DFT results

Crystal	Symmetry	Case	experimental value	Method	Remark	Result
CaGaAl₂ (001)	Pnma, No. 62	5.6 Å slab	-	r2SCAN	-	surface energy 0.93 J/m2
RbAgI2	I-4m2	(100) surface, 4.5 Å film	-	HSE06	-	calculated bandgap 3.53 eV
Ag2AlBO4	I-4	-	-	vdW-DF2	-	calculated maximum bandgap in the neighbourhood of the Fermi energy 1.022 eV; calculated energy of the lowest unoccupied state relative to the highest occupied state 1.022 eV
Pd₂Al (001)	I4/mmm, No. 139	14.8 Å slab	-	PET-MAD-S 1.6 (machine-learned potential)	-	surface energy 1.40 J/m2
AuSn₂Sb (10-10)	R-3m, No. 166	7.3 Å slab	-	optB86b-vdW	-	calculated bandgap 0.00 eV
Y₁₅TaIr₁₂Au₄	I4mm, No. 107	-	-	LDA	-	DOS near EF (about ±0.4 eV) 0.571 states/eV per atom
TaMoRuCo₅	Amm2, No. 38	-	-	LDA	doubtful: it includes the strain energy of another functional's geometry	enthalpy of formation -0.21 eV per atom
zircon-type holmium vanadate (110)	-	10.0 Å slab	-	PBEsol	-	electron affinity χ 6.07 eV
Ti₃Ni₃Ge₂Si	P-62m, No. 189	-	-	HSE12s	-	DOS near EF (about ±0.2 eV) 0.365 states/eV per atom
Cd₂Zn₂Se₃Te (11-20)	R3m, No. 160	10.5 Å slab	-	PBEsol	-	surface energy 0.32 J/m2
BaRhF6	R-3m	Cl substituting for F, 1 in 18	-	r2SCAN	doubtful: the cells may differ in a second way, such as a distortion that only some of them made, so their differences needn't come from the stated change	DOS near EF (about ±0.4 eV) 0.330 states/eV per atom; spin polarization ratio near the Fermi energy -74.04 %
Y₄InSe₃	I4/mmm, No. 139	point defect S_Se (site 2 of 2), on 1 of 15 sublattice sites	-	optB88-vdW	-	DOS near EF (about ±0.4 eV) 0.330 states/eV per atom
Nb₂MoCu	P4/mmm, No. 123	point defect Cu_Nb×, pure-element reservoirs, 32-atom supercell	-	PBEsol	-	defect formation enthalpy ΔHf 0.96 eV
Mn3Co3Si2	R3m	(11-20) surface, 7.9 Å film	-	HSE06	-	calculated bandgap 0.00 eV
Ga₂Al₂Te₅Se	P1, No. 1	-	-	PET-OMat-S (machine-learned potential)	-	average volume per atom 31.9 Å^3/atom
Li7TaO6	R3	S substituting for O (6-fold site), 1 in 24	-	HSE06	-	calculated maximum bandgap in the neighbourhood of the Fermi energy 5.118 eV; calculated energy of the lowest unoccupied state relative to the highest occupied state 5.118 eV
NbMo₃Co₃	P-6m2, No. 187	-	-	r2SCAN	-	bulk modulus B 269 GPa
magnesium tin nitride (MgSnN₂)	I-42d, No. 122	point defect Nb_Sn, on 1 of 8 sublattice sites	undoped MgSnN2 (alloy, Fm-3m): band gap 2.3 eV	HSE06	-	calculated maximum bandgap in the neighbourhood of the Fermi energy 2.229 eV; calculated energy of the lowest unoccupied state relative to the highest occupied state 0.000 eV
Ca3Zn2Ga	P4/mmm	(110) surface, 10.2 Å film	-	r2SCAN	doubtful	DOS near EF (about ±0.2 eV) 0.513 states/eV per atom
Sc₃InS	R-3m, No. 166	point defect Ge_In, on 1 of 7 sublattice sites	-	r2SCAN	-	DOS near EF (about ±0.4 eV) 0.758 states/eV per atom
Zr₂TiSnTe₈	P2/m, No. 10	point defect As_Te (next to 1 Sn, 1 Ti and 1 Zr), on 1 of 16 sublattice sites	-	LDA	-	DOS near EF (about ±0.4 eV) 0.481 states/eV per atom
Ni3Sn	P63/mmc	-	-	HSE06	-	DOS near EF (about ±0.4 eV) 0.399 states/eV per atom
Mg₂Ni₃As	R-3m, No. 166	point defect Zn_Ni, on 1 of 12 sublattice sites	-	r2SCAN	-	energy of substitution 0.48 eV
Pb₃Sc₄O₉	R-3m, No. 166	-	-	LDA	-	average electron effective mass 0.37 m_e